Computed values

ordered In$_{0.6}$Al$_{0.4}$As (Cm, No. 8), +1.5% equibiaxial strain in (100) | MACE-MPA-0+D3(BJ) (machine-learned potential) | E(ε) − E(0): 3.794 meV per atom | mean biaxial stress (tension positive): 1.541 GPa
berlinite (AlPO4) (P3221) | SevenNet-0 (machine-learned potential) | ΔE$_f$: -2.7 eV per atom [experimental value: formation enthalpy -1733.9 kJ/mol (berlinite, single crystal, 298 K)]
ordered LiGa$_{0.5}$Al$_{1.5}$ (Pmmm, No. 47) | PET-OMat-S (machine-learned potential) | modulus of rigidity (Hill average): 21.26 GPa | E$_{Hill}$: 55.07 GPa
Nb$_2$W$_3$ (C2/m, No. 12) | MACE-MPA-0 (machine-learned potential) | volume per atom: 17 A^3/atom
ordered K$_2$LiAs$_{0.5}$P$_{0.5}$ (Amm2, No. 38), +3% biaxial (001) strain at constant perpendicular cell length | r2SCAN meta-GGA | theoretical E$_{gap}$: 1.0 eV
ordered WS$_{1.5}$Se$_{0.5}$ (P3m1, No. 156) | r2SCAN+D3(BJ) | ΔE$_f$: -0.9 eV per atom
WMoO6 (Pmm2), +0.75% uniaxial strain along [001] | PBE+rVV10L+U (remark: doubtful) | hole eff. mass (directional harmonic avg.): 1.681 m₀
GaAlO$_3$ (I4/mcm, No. 140) | DFT (PBEsol) | theoretical lowest direct band-gap energy E$_{dir}$: 0.546 eV [experimental value: GaAlO3 (alloy, R-3c): band gap 6.45 eV (film, XPS energy-loss onset)]
ThCr2Si2-type LaCo$_2$P$_2$, AFM stacking of FM (001) layers | DFT (PBE) | DOS near E$_F$ (about ±0.4 eV): 0.729 states/eV per atom | highest spin moment of any atom: 0.536 μ_B | energy difference ΔE relative to the calculation started from ferromagnetic (FM) order: 4.81 meV per Co atom [experimental value: LaCo2P2 (tetragonal, I4/mmm): ordered moment 0.4 μB (for Co)]
CuInGeS$_4$ (I-4, No. 82), +1.2% equibiaxial strain in (001) | DFT-LDA | volume per atom: 21 A^3/atom
wurtzite InAs (P63mc) | DFT-LDA | bulk modulus B: 60 GPa [experimental value: InAs (zincblende, F-43m): bulk modulus 60 GPa]
ZrI$_4$ (P2/c, No. 13) | DFT-LDA (remark: doubtful) | m$_e$*: 1.51 m₀
ordered WSe$_{0.75}$Te$_{1.25}$ (Pm, No. 6), +1.5% biaxial (001) strain at constant perpendicular cell length | DFT-LDA | DOS near E$_F$ (about ±0.4 eV): 0.282 states/eV per atom
La$_2$ScTiO$_6$ (Fm-3m, No. 225) | DFT (PBE) | DOS near E$_F$ (about ±0.2 eV): 0.468 states/eV per atom
CoNi$_3$SiGe$_3$ (Pm, No. 6) | MACE-MPA-0 (machine-learned potential) | ΔE$_f$: -0.3 eV per atom
In2CrO6 (P-31m), +3% uniaxial strain along [0001] | DFT (PBEsol) | frequency of the lowest Γ-point optical mode (negative values denote imaginary frequencies): -138.4 1/cm
RuCo$_2$Cu (Imm2, No. 44), [010] axis strained by -4.5%, remaining dimensions unchanged | SevenNet-0 (machine-learned potential) | E(ε) − E(0): 22.25 meV per atom | uniaxial stress (+ tensile, − compressive): -14.15 GPa
InGaAlSb$_3$ (P3m1, No. 156) | r2SCAN meta-GGA | volume per atom: 31 A^3/atom
ZrSSe, sheet, on the lattice of SnSSe | DFT (PBE) | hole eff. mass (directional harmonic avg.): 0.216 m₀
Ba$_6$In$_2$NF (Fm-3m, No. 225), uniaxial strain ε = -3.6% along [001] | PET-MAD-S 1.6 (machine-learned potential) | E(ε) − E(0): 7.043 meV per atom | uniaxial stress (+ tensile, − compressive): -1.868 GPa
YLuTa2O8 (P2) | HSE06@PBE | theoretical lowest direct band-gap energy E$_{dir}$: 6.404 eV
Fe$_5$Co$_3$ (Cmmm, No. 65), +0.75% equibiaxial strain in (001) | MEAM (force field) | E(ε) − E(0): 1.377 meV per atom | mean biaxial stress (tension positive): 2.522 GPa
graphite (C) (P6$_3$/mmc, No. 194), +1% equibiaxial strain in (0001) | GFN1-xTB (tight binding) | volume per atom: 9 A^3/atom [experimental value: unstrained C (P63/mmc): volume 8.82 Å³/atom (diffraction)]
MnFe2Ni3 (Pmmm), -3.6% biaxial strain in the (100) plane, other dimensions held | DFT (PBEsol) | DOS near E$_F$ (about ±0.2 eV): 1.085 states/eV per atom | spin polarization ratio near the Fermi energy: 22.33 % | highest spin moment of any atom: 2.257 μ_B | mean biaxial stress (tension positive): -21.94 GPa
TiSiO$_4$ (P2, No. 3), uniaxial strain ε = -2.4% along [010] | r2SCAN meta-GGA | longest O bond length in the first coordination shell: 1.816 angstrom | ⟨ε$_⊥$⟩: 0.084 %
ordered Ba$_{0.5}$Sr$_{0.5}$TiO$_3$ (R3m, No. 160), -3% biaxial (0001) strain at constant perpendicular cell length | DFT (PBE) | theoretical lowest direct band-gap energy E$_{dir}$: 2.084 eV [experimental value: Ba0.5Sr0.5TiO3 (alloy, Pm-3m): smallest direct gap 3.96 eV (film, optical transmittance)]
ordered Al$_{0.75}$Ga$_{0.25}$As (P-43m, No. 215), +4.5% equibiaxial strain in (111) | r2SCAN meta-GGA | m$_e$*: 0.15 m₀
LuCo$_3$B$_2$ (P6/mmm, No. 191) | PET-OMat-S (machine-learned potential) | volume per atom: 11 A^3/atom [experimental value: volume 10.77 Å³/atom (diffraction)]
IrO2, sheet, +1% biaxial strain in its plane | r2SCAN+SOC | workfunction: 6.6 eV
NbSnPtS$_6$ (Cm, No. 8), -2.4% biaxial (010) strain at constant perpendicular cell length | PBE+D3(BJ) | theoretical E$_{gap}$: 0.0 eV
ordered In$_{0.4}$Ga$_{0.6}$As (Imm2, No. 44), -2.4% biaxial (001) strain at constant perpendicular cell length | DFT-LDA | E(ε) − E(0): 13.72 meV per atom | mean biaxial stress (tension positive): -3.999 GPa
ordered LiI$_{0.5}$Br$_{0.5}$ (P4/mmm, No. 123) | LAK (remark: doubtful) | frequency of the lowest Γ-point optical mode (negative values denote imaginary frequencies): -124.5 1/cm